MAX-phase Ti2AlN
functional: BLYP
longitudinal sound speed c_l: 8.22 km/s
transverse sound velocity: 5.02 km/s
θ_Debye: 690 K
measured: longitudinal speed of sound 8.553 km/s (polycrystal, resonant ultrasound spectroscopy), transverse speed of sound 5.1 km/s (polycrystal, ultrasonic pulse echo), Debye temperature 692 K (211 MAX phase, calorimetric)

orthorhombic BaV2O6·H2O (P2_12_12_1)
functional: HSE06, Reuss's bound, as under hydrostatic pressure
K_0: 26 GPa

marcasite-type RuSb2 (Pnnm), on the r2SCAN structure
functional: DD-r2SCANH
calculated minimum direct band gap: 0.77 eV
measured: smallest direct gap 0.79 eV (orthorhombic marcasite-type, single crystal, along c, infrared reflectivity)

B2 LuIr (Pm-3m)
functional: r2SCAN+D4
spin magnetic moment μ_S on the iridium atom: 0.00 Bohr magnetons

beta-ThSi2
functional: vdW-DF2
V/N: 22.1 Å3/atom
measured: volume 20.38 Å³/atom (diffraction)

triclinic AgBiP2S6 (P-1)
functional: DFT (PBEsol)
V/N: 21.8 Å3/atom
measured: volume 21.67 Å³/atom (293 K, diffraction)

fluorapatite (Ca5(PO4)3F)
functional: r2SCAN+D3
V/N: 12.2 Å3/atom
measured: volume 12.51 Å³/atom (diffraction)

Ce2O3 (P-3m1)
functional: HSEsol
cell length a: 3.840 Å
cell length c: 6.001 Å
measured: a = 3.89, c = 6.07 Å (D5_2 type)

tetragonal ZnSnSb2 (I-42d), on the r2SCAN+rVV10 structure
functional: r2SCAN+rVV10 with independent particles and HSE06's gap
remark: at long wavelengths
index of refraction (n): 3.93
birefringence Δn: 0.0486

monoclinic Li3NiCoMnO6 (C2)
functional: rVV10
remark: without LO-TO splitting
maximum zone-center phonon frequency (no LO-TO splitting): 566 cm⁻¹

gamma-CuBr
functional: BLYP
remark: without LO-TO splitting
maximum zone-center phonon frequency (no LO-TO splitting): 94 cm⁻¹
measured: highest zone-centre phonon 138 cm⁻¹ (single crystal, 80 K, Raman)

tetragonal UAs2 (P4/nmm)
functional: DFT (r2SCAN)
formation enthalpy: -0.89 eV per atom
measured: formation enthalpy -251 kJ/mol (298 K)

iridarsenite (IrAs2)
functional: hybrid DFT (HSE06)
calculated minimum direct band gap: 1.64 eV

orthorhombic PbFeO(BO3) (Pnma)
functional: LAK
spin magnetic moment μ_S on the iron atom: 3.91 Bohr magnetons

Cr2(SO4)3 (R-3)
functional: MS2
remark: in its own antiferromagnetic order
magnetic moment per atom: 0.00 μB/atom

sellaite (MgF2), on the r2SCAN structure
functional: AFQMC, under hydrostatic pressure
remark: in a supercell of 12 atoms, carried to the infinite crystal by the RPA
K_0: 100 GPa
measured: bulk modulus 105.1 GPa (Brillouin scattering at room temperature)